Calculated properties

optB88-vdW predicts that B2 GaCo has a density of electronic states g(E) within roughly 0.4 eV on either side of the Fermi level of 0.629 states/eV per atom.
SOGGA gives LTO NiLa<sub>2</sub>O<sub>4</sub> (remark: doubtful: the moment doesn't fit the electron count, so bands are partly filled on this k-mesh) a largest single-site spin moment (m<sub>max</sub>) of 1.043 μ_B. When it is measured, the ordered moment is 1.7 μB (for Ni, roughly, by neutron diffraction).
SevenNet-l3i5 (machine-learned potential) predicts that the neutral K vacancy (14-fold site) in AgK<sub>5</sub>O<sub>2</sub>Cl<sub>2</sub> [Cmmm] (30-atom host supercell, chemical potentials taken from the elemental phases) has a formation energy of 1.37 eV.
r2SCAN predicts that the neutral N vacancy (next to 1 Al, 2 Ga and 1 Sc) in ordered Sc<sub>0.5</sub>Ga<sub>0.25</sub>Al<sub>0.25</sub>N [Pm] (32-atom host supercell) has an average outward displacement of the defect's nearest neighbors of -0.023 Å and a displacement d<sub>max</sub> of the most displaced host atom of 0.108 Å.
LDA predicts that the Sn<sub>4</sub>Pt<sub>2</sub>Mn (0001) surface [R-3m] (slab thickness = 9.1 Å) (remark: doubtful: it includes the strain energy of another functional's geometry) has a surface energy γ of 0.85 J m⁻².
SevenNet-l3i5 (machine-learned potential) predicts that the AlYO<sub>3</sub> (110) surface [Pmc2<sub>1</sub>] (slab thickness = 11.8 Å) has a surface energy γ of 1.32 J m⁻².
r2SCAN+D3(BJ) predicts that the SnRh<sub>2</sub>Y (10-10) surface [P6<sub>3</sub>/mmc] (slab thickness = 11.5 Å) has a density of electronic states g(E) within roughly 0.2 eV on either side of the Fermi level of 0.637 states/eV per atom.
r2SCAN predicts that Ni<sub>2</sub>FeGeO<sub>6</sub> [R3] has a cell length a of 4.941 Å and a c-axis lattice parameter of 13.51 Å.
LDA predicts that the (11-20) surface of KTlO2 [R-3m] (8.6 Å film) (remark: doubtful: it includes the strain energy of another functional's geometry) has a surface energy γ of 0.83 J m⁻².
r2SCAN predicts that the Al<sub>3</sub>Ru<sub>2</sub>Mg (110) surface [P4/mmm] (slab thickness = 8.7 Å) has a density of electronic states g(E) within roughly 0.2 eV on either side of the Fermi level of 0.455 states/eV per atom.
PBEsol gives Pb substituting for In (site 2 of 2) in Al<sub>3</sub>In<sub>4</sub>Sb<sub>7</sub> [Imm2] (site fraction 1/8) an energy of substitution of 0.91 eV.
LDA gives As substituting for Sn in A15 Mo3Sn [Pm-3n] (25% As) a density of electronic states g(E) within roughly 0.4 eV on either side of the Fermi level of 0.537 states/eV per atom.
PBEsol predicts that the Al<sub>4</sub>CuIr<sub>3</sub> (110) surface [P4/mmm] (slab thickness = 10.5 Å) has a calculated energy band gap of 0.00 eV.
PBEsol predicts that the Ir<sub>5</sub>Ta<sub>4</sub>Hf (110) surface [P4/mmm] (slab thickness = 8.1 Å) has a calculated energy band gap of 0.00 eV.
LDA gives Sb substituting for Ge in MgSrGe [Pnma] (site fraction 1/8) a calculated HOMO-LUMO gap of 0.000 eV.
GFN1-xTB (tight binding) predicts that a neutral Sn-on-Ge antisite (site 5 of 7) in SnGe11 [Pmm2] (24-atom cell) has a density of electronic states g(E) within roughly 0.4 eV on either side of the Fermi level of 0.072 states/eV per atom.